r2SCAN+rVV10 predicts that Fm-3m SrF2(110) on P21/c Ca3WO6(10-1) has a work of separation per unit area of 1.13 J/m^2, a d_min (film–substrate) of 2.21 angstrom and an interface dipole barrier of -1.90 eV.

r2SCAN+rVV10 predicts that a film of Pnma CaTiO₃(001) on Fddd Sc₂Se₃(001) has a work of separation per unit area of 1.30 J/m^2, a d_min (film–substrate) of 1.92 angstrom and an interface dipole barrier of -0.219 eV.

r2SCAN+rVV10 gives a film of P6₃/mmc Ru(0001) on Pnma GdGaO₃(110) (remark: this method failed a lab check: work of separation) a work of separation per unit area of 1.54 J/m^2.

r2SCAN+rVV10 with HSE06 band edges gives Fm3̄m BaF₂(111)/R3̄m RbPrSe₂(0001) (remark: 4f levels left out) a valence band lineup (BaF₂ measured from RbPrSe₂) of -5.57 eV and a conduction band lineup (BaF₂ measured from RbPrSe₂) of 0.755 eV.

DD-r2SCANH gives high tridymite (SiO₂) a bandgap difference (lowest direct − fundamental, DD-r2SCANH) of 0.00 eV.

r²SCAN predicts that the interface between Au and GaAs(001) has an interface energy per unit area of 0.573 J/m^2.

r²SCAN predicts that WC-type VN [P-6m2] has a K0 of 358 GPa. In experiments on VN (Fm-3m), the bulk modulus is 268 GPa (single crystal, film, Voigt-Reuss-Hill average of measured single-crystal elastic constants).

r2SCAN+rVV10 gives a film of P6₃/mmc BN(0001) on P6₃/mmc MoS₂(0001) a work of separation per unit area of 0.371 J/m^2, a d_min (film–substrate) of 3.22 angstrom and an interface dipole barrier of -0.210 eV.